DFT (r2SCAN) gives hexagonal Sc<sub>2</sub>NS [P6<sub>3</sub>/mmc] a mean atomic volume of 14.3 Å³/atom.
DFT (r2SCAN) predicts that monoclinic Ir<sub>5</sub>Cs<sub>2</sub>O<sub>10</sub> [C2/m] has a mean atomic volume of 13.4 Å³/atom.
DFT (r2SCAN) predicts that tetragonal Fe<sub>4</sub>La<sub>3</sub>Si<sub>2</sub>B<sub>2</sub>I [I-4m2] (treated as non-magnetic) has a mean atomic volume of 19.2 Å³/atom.
hybrid DFT (HSE06) gives pyrochlore-type scandium disilicate a mean atomic volume of 9.1 Å³/atom. As measured, Sc2Si2O7 (C2/m) has a volume of 11.47 Å³/atom (diffraction).
r2SCAN+rVV10 predicts that zinc blende beryllium selenide has a mean atomic volume of 17.1 Å³/atom.
DFT (r2SCAN) gives hexagonal InPt<sub>2</sub>NiTe<sub>2</sub> [P6<sub>3</sub>/mmc] a mean atomic volume of 20.0 Å³/atom.
DFT (PBEsol) predicts that AlB2-type titanium diboride [P6/mmm] has a mean atomic volume of 8.4 Å³/atom. In experiments on it, the volume is 8.59 Å³/atom (diffraction).
DFT (r2SCAN) predicts that trigonal Be<sub>2</sub>MnAs<sub>2</sub> [P-3m1] has a mean atomic volume of 15.6 Å³/atom.